r2SCAN run on orthorhombic Sr3InAlSn2 intermetallic (Imm2, no. 44) finished: ρλ product along the least favorable axis = 271 ×10⁻¹⁶ Ω m²
r2SCAN run on orthorhombic Sr3Ni intermetallic (Pnma, no. 62) finished: Ni 3d electron count per atom (filled states) = 9.2, occupied Ni 3d band centre relative to E_F = -1.15 eV
r2SCAN+rVV10 run on Cs2AmBr6 (P-3m1) finished: n-type DOS effective mass = 3.3 m0, N_c at 300 K = 1.5e+20 cm^-3, ΔE to next CB (same spin) = 0.05 eV, energy offset to the CBM of the other spin channel = 2.54 eV, m_h = 1.5 m0, m_h* (DOS) = 1.1 m0
r2SCAN run on La2CuAl3 (Fmmm) finished: interband contribution to ε_2 at 0.5 eV = 44, interband contribution to ε_2 at 0.75 eV = 31, interband contribution to ε_2 at 1 eV = 26, interband contribution to ε_2 at 1.25 eV = 25, interband contribution to ε_2 at 1.5 eV = 16, interband contribution to ε_2 at 2 eV = 16
r2SCAN run on orthorhombic YNi5P2 (yttrium nickel phosphide) (Immm, no. 71) finished: volume per atom = 13 A^3/atom
r2SCAN+U shifted to the HSE06 gap run on trigonal Ca3Fe3SbSi2O14 (P321, no. 150) finished: refractive index in the long-wavelength limit = 1.83, high-frequency dielectric constant = 3.36, refractive index n (λ = 589 nm) = 1.87, long-wavelength Δn = 0.039, Δn at 589 nm = 0.043, ν_d = 29
r2SCAN run on Fe6RhPt (P4/mmm) finished: volume per atom = 13 A^3/atom
HSE06 run on orthorhombic HgTe (mercury telluride) (Pnma, no. 62) finished: calculated minimum direct energy gap = 0.99 eV, bandgap calculated with spin–orbit coupling (SOC) = 0.64 eV, calculated direct gap E_g,dir with spin-orbit coupling included = 0.84 eV [experimental value: HgTe (F-43m): band gap = 0 eV (a semimetal, at an unstated temperature); HgTe (phase not stated): band gap = 0.0 eV (zero-gap material)]
HSE06 run on rhombohedral NaBa3BiO6 (sodium barium bismuth oxide) (R-3c, no. 167) finished: calculated VBM–CBM gap = 3.5 eV
r2SCAN+rVV10 run on BeHI (Cmc21) finished: magnitude of C_Q(H) = 0.107 MHz, frequency of the uppermost H NQR line = 0.088 MHz, principal component of the electric field gradient at the iodine site = -35.6 ×10²¹ V/m², electric field gradient asymmetry η at the iodine nucleus = 0.74, magnitude of C_Q(I) = 592 MHz, frequency of the uppermost I NQR line = 163 MHz
r2SCAN shifted to the HSE06 gap run on orthorhombic LiSnSbS4 (Imma, no. 74) finished: refractive index in the long-wavelength limit = 2.84, high-frequency dielectric constant = 8.07, refractive index n (λ = 589 nm) = 2.68, long-wavelength Δn = 0.020, Δn at 589 nm = 0.280, direct absorption onset at α = 1 μm⁻¹ = 1.64 eV
r2SCAN+U run on monoclinic TiV2O6 (titanium vanadium oxide) (Cm, no. 8) finished: linear pressure coefficient of E_g = -9.1 meV/GPa, calculated ∂E_g/∂(ln V) = 1.26 eV, calculated V(∂E_g^dir/∂V) = 1.81 eV, logarithmic volume derivative of the magnetic moment = 0.40, B = 139 GPa
r2SCAN+rVV10 run on Ti3NbSe8 (R-3m) finished: electronic density of states at the Fermi level N(E_F) = 0.44 per eV per atom
r2SCAN run on rhombohedral SrCa2Pt9 intermetallic (R-3m, no. 166) finished: abs. cross section per particle volume (small sphere in water, 400–700 nm) = 17 μm²/μm³, abs. cross section per particle volume (small sphere in water, 700–1350 nm) = 4.0 μm²/μm³
r2SCAN+U run on rhombohedral Fr4CdNi3F12 (francium cadmium nickel fluoride) (R-3m, no. 166) finished: average QTAIM charge of Fr = 0.94 e, average QTAIM charge of Cd = 1.51 e, average QTAIM charge of Ni = 1.46 e, average QTAIM charge of F = -0.81 e
r2SCAN run on cuspidine-type Sr4Si2O7F2 finished: average electron effective mass = 0.52 m0